Computed values

Compound	Space group	System	Functional	Remark	Highest optical phonon frequency at Γ [cm⁻¹]	experimental value
ZnWO4	P2/c	+2.4% uniaxial strain along [001]	DFT-r2SCAN	without LO-TO splitting	900	unstrained ZnWO4 (P2/c): highest zone-centre phonon = 906.9 cm⁻¹ (Raman scattering)
Pd3Se2	R32	at 7.5 GPa	DFT-HSE06	without LO-TO splitting	247	-
NbTaZr2O8F2	P2	+2.25% biaxial strain in the (001) plane	DFT-r2SCAN	without LO-TO splitting	910	-
Ta3MoC4	Pmmm	-	PET-MAD-S 1.6 (machine-learned potential)	without LO-TO splitting	641	-
Cd2KRbAs2	P-3m1	-	PET-OMAD-S (machine-learned potential)	without LO-TO splitting	195	-
Ga2In3P5	I-4m2	-	DFT-PBEsol	without LO-TO splitting	353	-
MgAg2SnSe4	P-42m	-3% uniaxial strain along [001]	PET-MAD-S 1.6 (machine-learned potential)	without LO-TO splitting	283	-
Hg3CdTe4	Amm2	+3.6% shear strain between [001] and [100]	DFT-PBEsol	without LO-TO splitting	145	-